Computed values

trigonal Al2O6YYb (space group P-3m1) was studied in MACE-MPA-0 (machine-learned potential), where its volume equals 12 Å³/atom.

rhombohedral AgCo3Nb2 (space group R-3m) (uniaxial strain ∥ [1-100]: -1%) was studied in DFT-PBE, where its volume equals 14 Å³/atom.

Within DFT-PBEsol, hexagonal PdRuSi (space group P-62m) (+2% (0001) biaxial strain) is found to have a volume of 14 Å³/atom.

Within GFN1-xTB (tight binding), trigonal ordered AlP0.5As0.5 (space group P3m1) is found to have a volume of 21 Å³/atom.

Within PBE+D3(BJ), trigonal S4VW (space group P-3m1) (+2% (0001) biaxial strain) is found to have a volume of 17 Å³/atom.

Within GFN1-xTB (tight binding), SnGeSi (space group Imm2) is found to have a volume of 26 Å³/atom.

Ba2SnTiO6 (space group P4/mmm) (+0.5% biaxial strain in the (110) plane) was studied in CHGNet 0.3.0 (machine-learned potential), where its volume equals 14 Å³/atom.

Within DFT-PBE, hexagonal ordered Hf0.5Zr0.5N (space group P-6m2) (-3% (11-20) biaxial strain) is found to have a volume of 11 Å³/atom.

trigonal CGe2Si4Sn (space group P3m1) (P3m1 ordering, 27% unlike pairs) was studied in PET-MAD-S 1.6 (machine-learned potential), where its volume equals 20 Å³/atom.

Within DFT-PBEsol, hexagonal MgNaP (space group P63mc) is found to have a volume of 25 Å³/atom.

AgAu3O2 (space group R-3m) was studied in DFT-PBEsol, where its volume equals 17 Å³/atom.

Within PBE+rVV10L, tetrataenite (FeNi) is found to have a volume of 11 Å³/atom. Experimentally, FeNi (P4/mmm) has a volume of 11.49 Å³/atom (diffraction).

Ag (silver) was studied in DFT-r2SCAN, where its volume equals 17 Å³/atom. As measured, it has a volume of 17.05 Å³/atom (293 K, diffraction).

orthorhombic F6NiRbV (space group Imma) was studied in PBE+U, where its volume equals 16 Å³/atom.

tetragonal Li2O7PbTa2 (space group I4/mmm) was studied in MACE-MPA-0 (machine-learned potential), where its volume equals 12 Å³/atom.

Within AM05, high-pressure hexagonal lithium carbonate is found to have a volume of 8 Å³/atom. In experiments on Li2CO3 (C2/c), the volume is 9.88 Å³/atom (diffraction).